DFT results

formula & space group & system & measured & theory & remark & volume [Å³/atom] \\
\hline
LN-type ZnTiO3 & - & +3.6% uniaxial strain along [0001] & - & PET-OMAD-S (machine-learned potential) & - & 10.4 \\
cubic ScAlBr6 & Fm-3m & - & - & DFT (r2SCAN) & - & 33.9 \\
Mg3Zn2CdSe3Te3 & Cm & - & - & DFT (r2SCAN) & - & 28.6 \\
orthorhombic RuPt4NiSi4 & Amm2 & - & - & BEEF-vdW & - & 14.6 \\
triclinic C20H17N3O3 & P1 & at 0.5 GPa & C20H17N3O3 (P1) at ambient pressure: volume = 10.45 Å³/atom (293 K, diffraction) & HSE06+D3(BJ) & - & 9.3 \\
Rh7Ag & Fm-3m & -1.2% biaxial strain in the (001) plane & - & r2SCAN+rVV10 & - & 13.8 \\
orthorhombic Mn2Co3Si & Cmmm & - & - & SevenNet-0 (machine-learned potential) & - & 11.5 \\
orthorhombic ordered Cd0.5Mg0.5Se0.5Te0.5 & Pmn2_1 & - & - & DFT (r2SCAN) & - & 30.6 \\
orthorhombic ScOBr & Pmmn & - & volume = 20.36 Å³/atom (293 K, diffraction) & r2SCAN+rVV10+SOC & - & 20.1 \\
monoclinic Rb2PdSSe & Cm & - & - & DFT (r2SCAN) & - & 28.1 \\
monoclinic MoReS2Te2 & Cm & - & - & rVV10 & - & 22.4 \\
monoclinic C7H4Cl2O & P2_1 & - & volume = 12.56 Å³/atom (120 K, diffraction) & r2SCAN+D3(BJ) & - & 12.2 \\
tetragonal Co2Sn3 & P-4c2 & - & - & DFT (PBEsol) & - & 17.5 \\
rhombohedral La6TaO12 & R-3 & - & - & SevenNet-l3i5 (machine-learned potential) & - & 16.3 \\
rhombohedral Fe2Mn2Pd3 & R3m & - & - & MACE-MPA-0 (machine-learned potential) & not the ground state & 14.0 \\
trigonal CdZn5SSe5 & P3m1 & - & - & MACE-MPA-0 (machine-learned potential) & - & 24.2 \\
Sc6SiTe4S & C2/m & - & - & DFT (LDA) & - & 21.9 \\
tetragonal Ti8Ge & I4/mmm & -1% uniaxial strain along [110] & - & GFN1-xTB (tight binding) & - & 17.2 \\
orthorhombic CoCu2Pt2Pd4 & Imm2 & - & - & PET-OMat-S (machine-learned potential) & - & 14.3 \\
rock-salt HgTe & Fm-3m & at 4 GPa & HgTe (F-43m) at ambient pressure: volume = 33.85 Å³/atom (diffraction) & DFT (r2SCAN) & - & 26.6 \\
cubic Cs2NpBr6 & Fm-3m & - & - & DFT (PBEsol) & not the ground state & 36.8 \\
RhSn2 & Cmce & -2% uniaxial strain along [100] & unstrained RhSn2 (I4/mcm): volume = 19.37 Å³/atom (diffraction) & DFT (PBEsol) & - & 20.0 \\
Sr2Zn3Al5 & P-4m2 & -3% biaxial strain in the (110) plane & - & DFT (r2SCAN) & - & 20.2 \\
tetragonal ordered Hf0.5Ti0.5O2 & P-42_1m & +1% biaxial strain in the (001) plane & - & DFT (r2SCAN) & - & 11.6 \\
tetragonal Hf3NbO8 & P-4m2 & -1.5% biaxial strain in the (001) plane & - & DFT (r2SCAN) & - & 10.6 \\
rhombohedral ordered Sc0.5Al0.5N & R-3m & - & - & TPSS & - & 9.9 \\
trigonal Cs2Li4ReO6 & P-3m1 & - & - & hybrid DFT (HSE06) & - & 13.2 \\
monoclinic YAlCl6 & C2 & +1% biaxial strain in the (001) plane & - & HSE06+D3 & - & 27.5 \\
monoclinic TiMo4Al & C2/m & +0.75% uniaxial strain along [001] & - & DFT (r2SCAN) & - & 15.7 \\
tetragonal Zr8C4O & P-4m2 & +1.5% biaxial strain in the (001) plane & - & DFT (PBEsol) & - & 15.7 \\
rhombohedral CoGeO3 & R32 & - & CoGeO3 (C2/c): volume = 11.11 Å³/atom (diffraction) & DFT (PBEsol) & - & 9.6 \\
AgAu3Hg4S4 & P-1 & +3% biaxial strain in the (100) plane & - & DFT (r2SCAN) & - & 25.6 \\